Computed values

## potassium germanium triiodide (space group Pm-3m)
DFT (PBEsol) results
B0: 21 GPa

## zinc-blende indium mononitride
B3LYP results
calculated min. direct gap: 0.674 eV
measured: band gap = 0.61 eV (zincblende, direct)

## MoFe (space group Cmme)
DFT (PBEsol) results
magnetization M: 1.0 μB per atom

## Al3GaN4 (space group Pm-3m), at 4 GPa
PET-OMat-S (machine-learned potential) results
remark: without LO-TO splitting
highest-frequency Γ mode without LO–TO splitting: 672 1/cm

## AlB3N4 (space group P-4m2)
DFT (LDA) results
volume per atom: 7 A^3/atom

## 2H ε-gallium monoselenide
DFT (r2SCAN) results
calculated VBM–CBM gap: 1.3 eV
measured: band gap = 2.1 eV (layered bulk, photoluminescence)

## CoBi2TiO6 (space group C2/c)
PBE+U results
maximum local spin moment: 2.710 Bohr magnetons

## ScLaSi2O7 (space group C2)
DFT (PBEsol) results
conduction-band effective mass: 2.00 m_0